Simulation summary

When Al2ZnS4 [P-3m1, trigonal] is calculated with rev-vdW-DF2, the mean electron mass is 0.59 m_e. When unstrained MgNa4Si2Se6 (monoclinic, C2) is measured, the band gap is 2.85 eV. When MgNa4Si2Se6 [C2, monoclinic] (uniaxial ε_[100] = -3%, ε⊥ = 0) is calculated with HSE06 hybrid DFT, the calculated band gap is 3.73 eV. When Ga4P3Bi [I-42m] is calculated with r2SCAN+D4 (remark: doubtful: it includes the strain energy of another functional's geometry), the energy of formation is -0.32 eV/atom. We ran DFT-LDA on Li2SiSO6 [R3, rhombohedral] and found that its hole mass (harmonic mean over directions) is 3.051 m_e. When CaMg2La [Fm-3m] is calculated with DFT (PBEsol), the energy of formation is -0.09 eV/atom. We ran r2SCAN meta-GGA on AlInScN3 [P3m1, trigonal] and found that its calculated smallest direct gap is 1.332 eV. When Al2Au5Ca2 [P4/mmm, tetragonal] is calculated with PBEsol+D3(BJ), the calculated band gap is 0.00 eV. We ran vdW-DF2 on In2Cu2Au7 [Immm, orthorhombic] (under biaxial strain of -1.5% in the (001) plane) and found that its density of states within about 0.4 eV of the Fermi level is 0.302 states/eV per atom. When Al5Ir4Pt [P4/m, tetragonal] is calculated with RPA@r2SCAN (remark: doubtful: it includes the strain energy of another functional's geometry), the energy of formation is -0.96 eV/atom. When Co2Fe4Ti7 [C2/m, monoclinic] (at a pressure of 12 GPa) is calculated with DFT (PBEsol), the density of states within about 0.4 eV of the Fermi level is 1.186 states/eV per atom, the spin polarisation near the Fermi level is -6.65 % and the largest spin moment on one atom is 0.525 μB. We ran WC on Pt7Cr [Fm-3m, cubic] and found that its calculated band gap is 0.00 eV. We ran DFT-LDA on W3NbS5Te3 [P3m1, trigonal] and found that its density of states within about 0.4 eV of the Fermi level is 0.285 states/eV per atom. When Mo3Al2 [P4/mbm] is calculated with SOGGA11, the density of states within about 0.2 eV of the Fermi level is 0.822 states/eV per atom. When LiLa2FeO6 [R-3] (+1.5% uniaxial strain along [0001]) is calculated with r2SCAN meta-GGA (remark: not the ground state), the mean electron mass is 1.51 m_e. Experimentally, FeK2F5 (C2/m) has a volume of 15.10 Å³/atom (296 K, diffraction). We ran HSE06 hybrid DFT on FeK2F5 [P4/mmm, tetragonal] and found that its volume is 17.9 Å³/atom. We ran r2SCAN meta-GGA on PbBiSn2Ag12 [I4/mmm, tetragonal] and found that its density of states within about 0.4 eV of the Fermi level is 0.282 states/eV per atom. We ran ωB97X on IAtCl2 [P-1, triclinic] (at a pressure of 1.5 GPa) and found that its calculated smallest direct gap is 5.314 eV. We ran PET-OMat-S (machine-learned potential) on Rh3Mn2Cd [P4/mmm, tetragonal] and found that its shear modulus (Hill average) is 62.34 GPa, its Young's modulus (Hill average) is 163.8 GPa, its elastic constant C11 is 210.4 GPa, its elastic constant C12 is 109.7 GPa, its elastic constant C13 is 122.4 GPa and its elastic constant C33 is 189.4 GPa. We ran vdW-DF-cx on Ti2ZrSe6 [C2/m, monoclinic] (remark: doubtful: it includes the strain energy of another functional's geometry) and found that its energy of formation is -1.26 eV/atom. We ran HSE06 hybrid DFT on Ni4Pt3Mn [P4/mmm, tetragonal] (under biaxial strain of +0.5% in the (001) plane) (remark: not the ground state) and found that its density of states within about 0.2 eV of the Fermi level is 0.377 states/eV per atom, its spin polarisation near the Fermi level is -43.11 % and its largest spin moment on one atom is 3.917 μB. When unstrained ZnO (P63mc) is measured, the refractive index is 2 (visible). When ZnO [P3m1, trigonal] (under biaxial strain of +2.4% in the (0001) plane) is calculated with HSE06 hybrid DFT, the reflectance at 589 nm is 11.90 %, the refractive index at 589 nm is 2.053, the extinction coefficient at 589 nm is 0.000, the refractive index at 193 nm is 1.900 and the extinction coefficient at 193 nm is 0.360. We ran DFT (PBEsol) on double perovskite Ba2NaO6I and found that its static permittivity is 14.4. We ran PBEsol+DMFT on cubic perovskite TlNiF3 [Pm-3m] (remark: not the ground state) and found that its largest lasting moment of a d shell in the paramagnet is 1.934 μB and its largest instantaneous moment of a d shell is 1.951 μB. We ran r2SCAN+D3(BJ) on AgC4N3 [Ima2] (-0.8% biaxial strain in the (010) plane) and found that its longest distance from Ag to its first shell of neighbours is 2.229 Å and its strain normal to the (010) plane is 1.804 %. We ran rVV10 on C4H12AuN2O6 [C2/c, monoclinic] and found that its mean distance from the Au site to its 4 nearest neighbours is 2.308 Å. When Al3Ga5Sb5As3 [Pm, monoclinic] is calculated with DFT (PBEsol), the energy of formation is -0.06 eV/atom. We ran r2SCAN meta-GGA on Pd5Ni5Ta2 [Pmmm, orthorhombic] (-2% [010] uniaxial strain) and found that its volume is 13.4 Å³/atom. We ran HSE06 hybrid DFT on Ta3Bi4 [I4/mmm] and found that its calculated band gap is 0.00 eV. When Ga2MgTe4 [Aem2, orthorhombic] is calculated with HLE16, the onset of strong absorption (10 per μm) is 2.140 eV, the reflectance at 589 nm is 28.00 %, the refractive index at 589 nm is 3.177, the extinction coefficient at 589 nm is 0.451, the refractive index at 193 nm is 1.745 and the extinction coefficient at 193 nm is 1.847. When PdYSi [P63/mmc, hexagonal] is calculated with OFR2, the volume is 19.3 Å³/atom. We ran DFT-LDA on Mn2PtAl3 [Pmmm] (spins parallel) and found that its net moment is 0.46 μB/atom. When Bi2TeI [R-3m, rhombohedral] (under biaxial strain of -0.8% in the (0001) plane) is calculated with rev-vdW-DF2, the energy relative to the unstrained cell is 0.634 meV/atom and the mean in-plane stress, positive in tension is -0.344 GPa.